Simulation summary

At the r²SCAN level, palladium selenide (Pd4Se) (space group #114) ((001) plane strained biaxially by -2%) (remark: without LO-TO splitting) shows a highest zone-center phonon of 228 cm⁻¹.
At the PBEsol level, CaTeO4 (space group P2/c) (remark: without LO-TO splitting) shows a highest zone-center phonon of 777 cm⁻¹.
According to r²SCAN, MgPb3SnTe5 (space group R3m) (remark: without LO-TO splitting) has a highest zone-center phonon of 199 cm⁻¹.
At the r²SCAN level, TiCoNiAl intermetallic (space group #216) (remark: without LO-TO splitting) shows a highest zone-center phonon of 337 cm⁻¹.
According to r²SCAN, Ti3MoCuNi intermetallic (space group #139) (remark: without LO-TO splitting) has a highest zone-center phonon of 291 cm⁻¹.
At the PET-OMAD-S+D3(BJ) (machine-learned potential) level, NiAs-type BaO (space group P63/mmc) (-1% biaxial strain in the (10-10) plane) (remark: without LO-TO splitting) shows a highest zone-center phonon of 434 cm⁻¹. Experiment gives unstrained BaO (Fm-3m) a highest zone-centre phonon of 146 cm⁻¹ (infrared TO mode).
At the PBEsol level, Ti2Rh intermetallic (space group #139) (-3% [001] uniaxial strain) (remark: without LO-TO splitting) shows a highest zone-center phonon of 351 cm⁻¹.
According to HSE06, nickel sulfide (Ni3S) (space group #63) (remark: without LO-TO splitting) has a highest zone-center phonon of 433 cm⁻¹.
At the PBEsol level, calcium pyroniobate (space group #36) (remark: without LO-TO splitting) shows a highest zone-center phonon of 872 cm⁻¹.
According to r²SCAN, CuAl2AsS2 (space group #119) (remark: without LO-TO splitting) has a highest zone-center phonon of 457 cm⁻¹.
At the r²SCAN level, SrAuF5 (space group P-1) (on the lattice of CaAuF5) (remark: without LO-TO splitting) shows a highest zone-center phonon of 610 cm⁻¹.
According to PBEsol, ordered Ge2.5Si0.5N4 (space group #216) ((111) plane strained biaxially by -0.75%) (remark: without LO-TO splitting) has a highest zone-center phonon of 873 cm⁻¹.
At the PBEsol level, cobalt monosilicide (space group #62) ((001) plane strained biaxially by +1.2%) (remark: without LO-TO splitting) shows a highest zone-center phonon of 445 cm⁻¹. Experiment gives unstrained CoSi (P213) a highest zone-centre phonon of 420 cm⁻¹ (single crystal, infrared reflectivity).
At the rVV10 level, 1T-hafnium ditelluride (P = 0.5 GPa) (remark: without LO-TO splitting) shows a highest zone-center phonon of 171 cm⁻¹.
According to PET-MAD-S 1.6 (machine-learned potential), Mg3ZnTe4 (space group R-3m) (remark: without LO-TO splitting) has a highest zone-center phonon of 271 cm⁻¹.
At the r2SCAN+D3(BJ) level, ordered Ta0.5Nb0.5PtS3Se (space group #8) ((001) plane strained biaxially by -4.5%) (remark: without LO-TO splitting) shows a highest zone-center phonon of 416 cm⁻¹.
According to r²SCAN, calcium copper phosphide (CaCu4P2) (space group #166) ((0001) plane strained biaxially by +0.5%) (remark: without LO-TO splitting) has a highest zone-center phonon of 293 cm⁻¹.
At the r²SCAN level, BaSrSeSO8 (space group #156) ((10-10) plane strained biaxially by +0.5%) (remark: without LO-TO splitting) shows a highest zone-center phonon of 1159 cm⁻¹.
According to MACE-MPA-0 (machine-learned potential), A15 V3Sb (space group #223) (remark: without LO-TO splitting) has a highest zone-center phonon of 162 cm⁻¹.
According to PET-MAD-S 1.6 (machine-learned potential), barium lanthanum copper antimonide (BaLaCu2Sb2) (space group #164) (remark: without LO-TO splitting) has a highest zone-center phonon of 182 cm⁻¹.
At the optB88-vdW level, MgLaCu2 intermetallic (space group #225) (remark: without LO-TO splitting) shows a highest zone-center phonon of 199 cm⁻¹.
At the PET-OMat-S (machine-learned potential) level, indium bismuth oxide (InBiO4) (space group #15) (remark: without LO-TO splitting) shows a highest zone-center phonon of 590 cm⁻¹.
At the PBEsol level, molybdenum iridium silicide (Mo2IrSi3) (space group #123) ((110)-plane biaxial strain: +3%, cell clamped out of plane) (remark: without LO-TO splitting) shows a highest zone-center phonon of 333 cm⁻¹.
At the MACE-MPA-0 (machine-learned potential) level, strontium platinum silicide (SrPtSi3) (space group #107) (P = 5 GPa) (remark: without LO-TO splitting) shows a highest zone-center phonon of 358 cm⁻¹.